BEEF-vdW gives Li2In2GeS6 (Cc) a calculated least direct gap of 2.11 eV. As measured, it has a band gap of 3.45 eV. HSE06+D3 predicts that In2BP3O12 (P6_3/m) has a calculated least direct gap of 6.21 eV. PBE0 gives cubic barium zirconium oxide (Pm-3m) (r2SCAN-optimized structure) a calculated least direct gap of 5.71 eV. As measured, it has a smallest direct gap of 4.86 eV (cubic perovskite, UV-visible transmittance). G0W0@PBE gives SrMg3SiN4 (I41/a) (on the r2SCAN structure) a calculated least direct gap of 4.35 eV. hybrid DFT (HSE06) predicts that YMnO3 (P63cm) has a calculated least direct gap of 2.64 eV. Experimentally, YMnO3 (P63cm) has an optical gap of 1.35 eV (powder, absorption edge). LAK gives Sr-åkermanite (Sr2MgSi2O7) (P-421m) a calculated least direct gap of 5.46 eV. hybrid DFT (HSE06) gives GaV4S8 (F-43m) a calculated least direct gap of 1.42 eV. Experiment gives GaV4S8 (F-43m) a band gap of 0.2 eV (single crystal, 300 K, extrapolation of the optical conductivity edge). DFT (LDA) gives SrMgF4 (strontium magnesium tetrafluoride) (P2_1) a calculated least direct gap of 6.87 eV. HISS predicts that perovskite gadolinium scandium oxide (r2SCAN-optimized structure) has a calculated least direct gap of 7.12 eV. PBE0 gives Cs2Ba3(P2O7)2 (P2_12_12_1) (r2SCAN-optimized structure) a calculated least direct gap of 7.35 eV. r²SCAN0 gives minium (trilead tetraoxide) (r2SCAN-optimized structure) a calculated least direct gap of 3.08 eV. rVV10 predicts that Zn2P2S6 (C2/m) has a calculated least direct gap of 2.16 eV. G0W0@r²SCAN predicts that HgIn2Te4 (I-42m) (on the r2SCAN+rVV10 structure) has a calculated least direct gap of 1.34 eV. Measurements on it find a band gap of 0.9 eV (defect stannite, single crystal, 300 K, direct, E perpendicular to c, electroreflectance). DD-r²SCANH with spin-orbit coupling predicts that RbPSe6 (Pca2_1) (lattice parameters and atomic positions from r2SCAN+rVV10) has a calculated least direct gap of 2.93 eV. HSEsol predicts that LiNO3 (lithium nitrate) (R-3c) has a calculated least direct gap of 5.68 eV. revTPSS predicts that Rb2CuCl4 (Cmce) has a calculated least direct gap of 1.01 eV. DFT (r2SCAN) gives rock-salt lithium fluoride a calculated least direct gap of 10.31 eV. Experimentally, LiF (Fm-3m) has a band gap of 13.6 eV (direct). r²SCAN0 gives rutile-type nickelous fluoride a calculated least direct gap of 7.84 eV. Experiment gives it a band gap of 9.0 eV. DFT (r2SCAN) predicts that 3R-zirconium(II) chloride has a calculated least direct gap of 1.59 eV. hybrid DFT (HSE06) gives Na2SO3 (disodium sulfite) (P-3) a calculated least direct gap of 6.72 eV. optB86b-vdW gives β-dipotassium chromate a calculated least direct gap of 2.96 eV. hybrid DFT (HSE06) gives scheelite-type BaMoO4 (I41/a) a calculated least direct gap of 5.73 eV. Measurements on BaMoO4 (I41/a) find an optical gap of 4.47 eV (scheelite, powder, ball-milled 30 min at 850 rpm, crystallite size 27 nm, UV-Vis absorption). PBE0 predicts that zinc-blende indium monophosphide (F-43m) has a calculated least direct gap of 1.98 eV. Measurements on it find a band gap of 1.34 eV (zincblende, 300 K). r²SCANh gives Cr2O3 (chromium sesquioxide) (R-3c) (r2SCAN+U relaxed structure) a calculated least direct gap of 4.03 eV. When Cr2O3 (corundum, R-3c) is measured, the smallest direct gap is 3.2 eV (film, 300 K, UV-Vis-IR absorption). PBE+D3 predicts that CdP4 (P21/c) has a calculated least direct gap of 0.43 eV. Experiment gives CdP4 (P21/c) a band gap of 0.91 eV. QSGW gives chalcopyrite ZnGeAs2 (I-42d) (on the r2SCAN structure) a calculated least direct gap of 1.29 eV. In experiments on ZnGeAs2 (I-42d), the band gap is 1.15 eV. r²SCANh gives EuCdGeSe4 (Ama2) (lattice parameters and atomic positions from r2SCAN+rVV10) a calculated least direct gap of 0.92 eV. When it is measured, the band gap is 2.25 eV (orthorhombic). LC-ωPBE gives LuN (Fm-3m) (on the r2SCAN structure) a calculated least direct gap of 6.23 eV. Experimentally, LuN (Fm-3m) has a smallest direct gap of 1.55 eV (optical absorption edge). HSEsol predicts that MoI2 (Cmce) has a calculated least direct gap of 2.65 eV. r²SCAN0 gives Na2In2GeS6 (Cc) (on the r2SCAN+rVV10 structure) a calculated least direct gap of 4.34 eV. In experiments on Na2In2GeS6 (Cc), the band gap is 3.17 eV (powder, 298 K, UV-vis diffuse reflectance). PBE0 gives cubic diamond (carbon) (r2SCAN-optimized structure) a calculated least direct gap of 7.72 eV. When it is measured, the smallest direct gap is 7.3 eV (diamond, Γ25'v to Γ15c). r²SCAN+rVV10 gives Ir2S3 (diiridium trisulfide) (Pbcn) a calculated least direct gap of 1.15 eV.